Simulation summary

* rhombohedral Ba2BiTaO6: optB88-vdW calculated largest energy gap near the Fermi level 2.620 eV, calculated occupied-unoccupied gap 2.620 eV [experiment: Ba2BiTaO6 (R-3): band gap 3.2 eV (film, 40 nm, optical absorption)]
* tetragonal C5 Si3 Ti2 [I-4m2]: hybrid DFT (HSE06) calculated largest energy gap near the Fermi level 1.073 eV, calculated occupied-unoccupied gap 1.073 eV
* tetragonal Cs1 Na2 Sb1 Se4 [I-42m], arsenic substitutional on selenium, substitution level 1/16: hybrid DFT (HSE06) calculated largest energy gap near the Fermi level 1.342 eV, calculated occupied-unoccupied gap 1.342 eV, net magnetic moment of the simulation cell (spin only) 1 Bohr magnetons, max. atomic spin moment ms 0.482 Bohr magnetons
* SrCaCr2O8 [I-4m2], neutral O vacancy (site 1 of 2), 36-atom cell: DD-r2SCANH calculated largest energy gap near the Fermi level 3.955 eV, calculated occupied-unoccupied gap 3.955 eV, net magnetic moment of the simulation cell (spin only) 2 Bohr magnetons, max. atomic spin moment ms 1.006 Bohr magnetons